Formula  Space group  Case  Functional  Remark  Result  measured
zinc-blende InAs  F-43m, cubic  -0.75% [111] uniaxial strain  LDA  -  strain energy 0.464 meV atom⁻¹; tension-positive uniaxial stress -0.673 GPa  -
rock-salt HfN  Fm-3m  -  r²SCAN  -  bulk modulus B_0 284 GPa  bulk modulus = 306 GPa (rock salt)
hexagonal Co6MoAl  P-6m2, hexagonal  (11-20) biaxial strain, ε_∥ = +1.6%, ε_⊥ = 0  PBE  doubtful  strain energy 8.434 meV atom⁻¹  -
tetragonal ordered Sr0.5Ca0.5HfO3  P4/mmm, tetragonal  -  PBEsol  -  calculated E_gap 3.7 eV  -
Sc3In2N5  Immm  -  PBEsol  doubtful  effective mass of electrons 0.46 mₑ  -
PbZrS3  P4mm  -  GW (G0W0@PBE)  -  calculated minimum direct band gap 2.342 eV  -
monoclinic ordered PtNiGe0.25Si1.75  Pm, monoclinic  -1.2% (001) biaxial strain  PBEsol  -  calculated E_gap 0.0 eV  -
monoclinic VTaO5  Pm, monoclinic  -  PBE  doubtful: it includes the strain energy of another functional's geometry  formation energy -2.4 eV per atom  -
MnVAs2  P-3m1  -  SevenNet-0 (machine-learned potential)  -  isotropic shear modulus μ (Hill approximation) 27.13 GPa; Young's modulus (Voigt–Reuss–Hill average) 73.52 GPa; elastic constant C11 101.9 GPa; elastic constant C12 67.95 GPa; elastic constant C13 77.48 GPa; elastic constant C33 115.2 GPa  -
monoclinic Ti5HfN6  P2/m, monoclinic  -1.2% (001) biaxial strain  GFN1-xTB (tight binding)  -  volume per atom 9 A^3/atom  -
tetragonal Ta3ZrSi4C8  I-4m2, tetragonal  -  PET-OMAD-S (machine-learned potential)  -  isotropic shear modulus μ (Hill approximation) 63.75 GPa; Young's modulus (Voigt–Reuss–Hill average) 172.3 GPa; elastic constant C11 330.0 GPa; elastic constant C12 96.30 GPa; elastic constant C13 148.4 GPa; elastic constant C33 296.1 GPa  -
rock-salt TaC  Fm-3m, cubic  -  PET-OMat-S (machine-learned potential)  -  volume per atom 11 A^3/atom  volume = 11.04 Å³/atom (diffraction)
ordered Sn0.5Ge0.5S2  -  nanosheet  LAK  -  ionization potential (IP) 6.9 eV  -
CuAlAsCl  R3m  +1.2% biaxial strain in the (0001) plane  vdW-DF-cx  -  harmonic average of the effective mass of holes over crystal directions 0.383 mₑ; strain energy 2.262 meV atom⁻¹; mean in-plane stress σ_∥ (positive = tensile) 1.337 GPa  -
monoclinic ordered Hf0.5Zr0.25Ti0.25Si  Pm, monoclinic  +3% (001) biaxial strain  PBEsol  -  density of states within about 0.2 eV of the Fermi energy 0.283 states/eV per atom; strain energy 24.57 meV atom⁻¹; mean in-plane stress σ_∥ (positive = tensile) 7.790 GPa  -
monoclinic TiSiO4  P2, monoclinic  -3% (100) biaxial strain  PBEsol+U  doubtful  harmonic average of the effective mass of holes over crystal directions 3.123 mₑ  -
CsBe3NiF9  P-6c2  -  PBE+U  -  lattice parameter a 6.868 Å; unit-cell parameter c 9.808 Å  -
trigonal SnPt2Te6  P-3m1, trigonal  -2% [1-100] uniaxial strain  PBE+D3(BJ)-ATM  -  volume per atom 26 A^3/atom  -
monoclinic ordered Sn0.2Ge0.8Se0.2Te0.8  Cm, monoclinic  -  PBEsol  doubtful: the gap is so narrow that the bands may be inverted  harmonic average of the effective mass of holes over crystal directions 0.095 mₑ  -
monoclinic ordered Ge1.5Si1.5N4  C2, monoclinic  -  LDA  -  isotropic shear modulus μ (Hill approximation) 125.4 GPa; Young's modulus (Voigt–Reuss–Hill average) 320.2 GPa  -
rhombohedral ordered GaTe0.5Se0.5  R3m, rhombohedral  -1.5% (0001) biaxial strain  LDA  -  calculated E_gap 0.4 eV  GaTe0.5Se0.5 (alloy, monoclinic, C2/m): band gap = 1.8 eV (nanostructure, photoluminescence)
rhombohedral GaScO3  R32, rhombohedral  +2% (0001) biaxial strain  PBE  -  lattice parameter a 5.315 Å; unit-cell parameter c 13.88 Å; mass density 4.775 g/cm3; average nearest-neighbour interatomic distance 2.039 Å; minimum first-shell distance around Sc 2.064 Å; distance from Sc to its farthest first-shell neighbor 2.243 Å  -
SnBr2  P-3m1  -  LDA  -  volume per atom 31 A^3/atom  -
orthorhombic Ga9Co3Y2  Cmcm, orthorhombic  -  PBE  -  formation energy -0.5 eV per atom  -